Task: estimate the PBEsol result for AlB2As3 (Imm2).
Answer: atomic volume 16.4 Å3/atom

Task: estimate the PBEsol result for AgVF6 (C2/m, monoclinic) (ε_[010] = +1%, uniaxial).
Answer: maximum first-shell bond length around fluorine 1.794 Å and strain averaged over the two transverse directions -0.533 %

Q: What does r2SCAN give for Sc2Se3 (P21/m, monoclinic)?
A: The wavenumber of the lowest-lying optical phonon at the Brillouin zone centre (negative if imaginary) is 61.49 cm⁻¹, the mean κ_lat (T = 300 K) is 3.655 W/(m K) and the mean phonon thermal conductivity κ_ph at 300 K, excluding phonon-isotope scattering is 3.705 W/(m K).

Task: estimate the LDA result for BaTe3 (C2/m) (remark: doubtful: the cell is unstable against strain in DFT).
Answer: B_0 29 GPa

Task: estimate the HSE06 result for In2SnS (R-3m).
Answer: enthalpy of formation -0.14 eV atom⁻¹

Task: estimate the mBJ result for ZnHfN2 (I41/amd).
Answer: m_e* 0.44 m0

Q: What does PBEsol give for Mo3W2Al (P4/mmm, tetragonal)?
A: The density of electronic states g(E) within roughly 0.2 eV on either side of the Fermi level is 0.935 states/eV per atom, the Voigt–Reuss–Hill shear modulus is 97.59 GPa, the E_VRH is 258.2 GPa, the C11 is 407.9 GPa, the C12 is 162.7 GPa and the C13 is 183.3 GPa.

Task: estimate the HISS+SOC result for Ga5PAs4 (Imm2, orthorhombic) (keeping the In5PAs4 lattice) (remark: doubtful: the gap is so narrow that the bands may be crossed or inverted).
Answer: calculated band gap 0.11 eV
When unstrained Ga5PAs4 (alloy, F-43m) is measured, the band gap is 1.62 eV (300 K).

Task: estimate the r²SCAN+D3(BJ) result for LaSe2Cl2 (C2/m, monoclinic).
Answer: atomic volume 29.9 Å3/atom

Q: What does r2SCAN give for Sr3MgCo2O6 (C2) (remark: not the ground state)?
A: The volumetric mass density is 4.575 g cm⁻³, the avg. NN distance r_NN is 2.054 Å, the a-axis lattice constant is 9.828 Å, the b is 5.661 Å, the c lattice constant is 6.537 Å and the cell angle beta (conventional cell) is 90.10 °.

Task: estimate the PET-OMAD-S (machine-learned potential) result for CsGaTe2 (C2, monoclinic).
Answer: Voigt–Reuss–Hill shear modulus 3.17 GPa, E_VRH 8.37 GPa, isotropic Poisson ratio (VRH) 0.320, v_L (polycrystal) 1.680 km/s, v_t (polycrystal) 0.865 km/s and θ_D^el 81.20 K

Q: What does HSE06 give for ScAl4As5 (I-4, tetragonal)?
A: The a-axis lattice constant is 9.111 Å, the c lattice constant is 5.790 Å, the volumetric mass density is 3.645 g cm⁻³ and the avg. NN distance r_NN is 2.480 Å.

Task: estimate the PBEsol result for wurtz-stannite MgCu2SiS4.
Answer: atomic volume 18.3 Å3/atom
As measured, it has a volume of 18.83 Å³/atom (293 K, diffraction).

Q: What does r2SCAN give for Mg6CuAl (Amm2, orthorhombic)?
A: The volumetric mass density is 2.509 g cm⁻³, the avg. NN distance r_NN is 2.968 Å, the a-axis lattice constant is 4.874 Å, the b is 6.126 Å, the c lattice constant is 10.48 Å and the average distance from the Cu site to its 12 nearest neighbors is 3.009 Å.

Q: What does BEEF-vdW give for AuNiIn (F-43m) (on the lattice of AuAgIn)?
A: The density of electronic states g(E) within roughly 0.2 eV on either side of the Fermi level is 0.894 states/eV per atom, the Fermi-surface average of v_F is 4.520 10⁵ m/s and the maximum local spin moment is 0.000 μ_B.

Task: estimate the r2SCAN result for BaGeTe2 (R-3m, rhombohedral) (remark: doubtful).
Answer: hole effective mass (harmonic mean over directions) 0.541 m0

Task: estimate the r2SCAN result for Mg6NbV2Pb3 (C2/m, monoclinic) (keeping the Mg6Ti2NbPb3 lattice).
Answer: density of electronic states g(E) within roughly 0.4 eV on either side of the Fermi level 0.399 states/eV per atom, spin polarization ratio near the Fermi energy 5.69 % and maximum local spin moment 2.747 μ_B

Task: estimate the rSCAN result for SnZrBr6 (R-3, rhombohedral).
Answer: calculated band gap 2.02 eV

Q: What does TPSSh give for AlGa2PAs2 (I-4m2, tetragonal) (ε_[100] = +3%, uniaxial)?
A: The calculated band gap is 1.75 eV.

Q: What does SevenNet-0 (machine-learned potential) give for Ti2NbPd (Fm-3m, cubic)?
A: The enthalpy of formation is -0.26 eV atom⁻¹.

Q: What does r2SCAN give for Sc2MoAl2Ga (C2/m, monoclinic)?
A: The minimum first-shell distance around Sc is 3.062 Å and the maximum first-shell bond length around scandium is 3.390 Å.

Q: What does DD-PBE0 give for BeS (P-3m1, trigonal) (under biaxial strain of -2% in the (0001) plane)?
A: The calculated band gap is 5.15 eV.
In the lab, unstrained BeS (F-43m) shows a band gap of 5.5 eV.

Q: What does vdW-DF-C09 give for AuInSn (P4/nmm, tetragonal)?
A: The atomic volume is 23.2 Å3/atom.

Task: estimate the r2SCAN result for Sr4Rh4PbSi3 (I4mm, tetragonal).
Answer: atomic volume 25.6 Å3/atom

Q: What does r2SCAN give for Hf4AgCu (P4/mmm)?
A: The a-axis lattice constant is 3.182 Å, the c lattice constant is 11.55 Å, the volumetric mass density is 12.57 g cm⁻³, the avg. NN distance r_NN is 2.917 Å and the average distance between Cu and its 12 nearest neighbours is 2.951 Å.

Q: What does PBEsol give for La2AgSn3 (Cm, monoclinic)?
A: The intrinsic resistivity at 300 K is 79.5 micro-ohm cm.

Task: estimate the vdW-DF2 result for Sc4O2SbTe (P-6m2, hexagonal).
Answer: atomic volume 18.5 Å3/atom

Task: estimate the r2SCAN result for Na2In2SeTe3 (C2).
Answer: atomic volume 36.1 Å3/atom

Task: estimate the SCAN result for Mg2AsH (R-3m, rhombohedral).
Answer: enthalpy of formation -0.50 eV atom⁻¹

Task: estimate the evGW0@r²SCAN result for HfGeO4 (Cmmm, orthorhombic) (under biaxial strain of +2% in the (001) plane).
Answer: calculated E_g^dir 3.799 eV

Task: estimate the optPBE-vdW result for Sn2Te3 (C2/m).
Answer: density of electronic states g(E) within roughly 0.4 eV on either side of the Fermi level 0.529 states/eV per atom

Task: estimate the PET-OMAD-S+D3(BJ) (machine-learned potential) result for AgAuZnGeSe4 (I-4).
Answer: highest Γ-point phonon frequency of the simulation cell 259.9 cm⁻¹